We ran PBEsol on Zr2CoSi2 in C2/m, No. 12 (uniaxial strain ε = +0.8% along [010]) (remark: without LO-TO splitting) and found that its maximum zone-center phonon frequency (no LO-TO splitting) is 422 cm⁻¹. We ran vdW-DF-C09 on Mg2Pb2SnS5 in R3m (+2.4% uniaxial strain along [0001]) and found that its computed minimum vertical band gap is 0.990 eV. We ran WC on Cs2SCl6 in Fm-3m, No. 225 and found that its computed minimum vertical band gap is 2.503 eV. We ran MACE-MPA-0 (machine-learned potential) on Ti6SeO5 in P-62m, No. 189 and found that its formation energy is -2.05 eV per atom. We ran BEEF-vdW on ordered Al3Mo0.5W0.5Co2 in I4/mmm, No. 139 (remark: doubtful) and found that its cell volume per atom is 12.9 Å3/atom. When Ca2In2O5 in I-42m, No. 121 is calculated with r²SCAN+D4, the static dielectric constant ε_0 is 10.7. We ran AM05 on PdAuCu2 in R3m, No. 160 (remark: doubtful: it includes the strain energy of another functional's geometry) and found that its formation energy is -0.01 eV per atom. We ran M11 on Al2CS in P-4m2 (at 3 GPa) and found that its computed minimum vertical band gap is 7.200 eV. We ran AM05 on TaNO in C2/m, No. 12 (biaxial ε_∥ = -1.6%, (001) plane) and found that its cell volume per atom is 13.1 Å3/atom. Experiment gives unstrained TaNO (C2/m) a volume of 13.51 Å³/atom (diffraction). We ran rVV10 on SnZr2S2Se4 in C2, No. 5 and found that its cell volume per atom is 25.7 Å3/atom. We ran PBEsol on LiNi2P2 in I4/mmm, No. 139 (biaxial ε_∥ = +4.5%, (001) plane) and found that its mean density of states in a window of roughly ±0.2 eV centred on E_F is 0.501 states/eV per atom, its ΔE vs. the undeformed cell is 29.55 meV per atom and its average in-plane stress (σ_xx + σ_yy)/2 (tensile > 0) is 7.833 GPa. When Ba2AuBi in Fm-3m, No. 225 is calculated with WC, the computed bandgap is 0.44 eV. We ran HSE06 on Ni3PdZn4As4 in P-43m, No. 215 and found that its bulk modulus B_0 is 115 GPa. When ordered Cu2Sn0.5Si0.5S3 in Cm, No. 8 is calculated with HSE06, the computed bandgap is 1.54 eV. Experimentally, Cu2Sn0.5Si0.5S3 (alloy, Cc) has a band gap of 1.4 eV. We ran HSE06 on ZrGeO4 in Cmmm (+0.75% biaxial strain in the (001) plane) and found that its lattice parameter a is 6.554 Å, its b-axis length is 6.714 Å, its lattice constant c is 3.045 Å, its D_calc is 5.649 g cm⁻³, its average distance from each atom to its closest neighbor is 1.940 Å and its min. O–1NN distance is 1.893 Å. When CdGaAsSe in R3m, No. 160 is calculated with MACE-MPA-0 (machine-learned potential), the Voigt–Reuss–Hill shear modulus is 19.79 GPa, the Young's modulus E in the Hill approximation is 52.30 GPa, the C11 is 77.63 GPa, the C12 is 33.10 GPa, the C13 is 30.35 GPa and the C33 is 98.46 GPa.